V₄I₃Br₅ (space group Cm, no. 8) was studied in LDA+U (remark: not the ground state), where its net moment equals 1.00 μB/atom.

BeZn₃Se₄ (space group R3m, no. 160) was studied in CAM-B3LYP+SOC, where its calculated smallest direct gap equals 5.193 eV.

KPdO₆Br (space group P312, no. 149) was studied in evGW0@PBEsol, where its calculated smallest direct gap equals 3.462 eV.

RhPt3Zn4 (space group P4/mmm) was studied in HSEsol, where its volume equals 13.6 Å³/atom.

Within DFT (r2SCAN), ZnSiN₂ (space group R3m, no. 160) is found to have a lattice constant a of 3.056 Å, a lattice constant c of 15.56 Å, a density of 4.811 g/cm³, a mean distance to the nearest neighbour of 1.775 Å, a shortest distance from N to its first shell of neighbours of 1.644 Å and a longest distance from N to its first shell of neighbours of 2.109 Å.

Within HSE06+D3, 1T-HfSe2 (space group P-3m1) (+1.6% uniaxial strain along [1-100], other dimensions held) is found to have a mean distance to the nearest neighbour of 2.663 Å, a shortest distance from Se to its first shell of neighbours of 2.663 Å and a longest distance from Se to its first shell of neighbours of 2.675 Å.

Within MACE-MPA-0 (machine-learned potential), Mg₂Rh₄AlSi (space group P4/mmm, no. 123) (remark: without LO-TO splitting) is found to have a top optical phonon of 363 cm-1.

In experiments on CdIn2S4 (Fd-3m), the volume is 22.48 Å³/atom (diffraction). Within PET-OMAD-S+D3(BJ) (machine-learned potential), CdIn₂S₄ (space group I-42m, no. 121) is found to have a volume of 23.7 Å³/atom.